Simulation summary

1. GaAl2P3(010) slab (space group Imm2, no. 44), 5.8 Å film: PBE0@PBE calculated smallest valence-to-conduction band gap at the same k-point 2.104 eV
2. monoclinic Cu2GeS3 (space group Cc), (010) surface, 11.3 Å film: B3LYP calculated smallest valence-to-conduction band gap at the same k-point 1.611 eV [experimental value: bulk Cu2GeS3 (Cc): band gap 1.65 eV (powder, 295 K, quantum-efficiency edge)]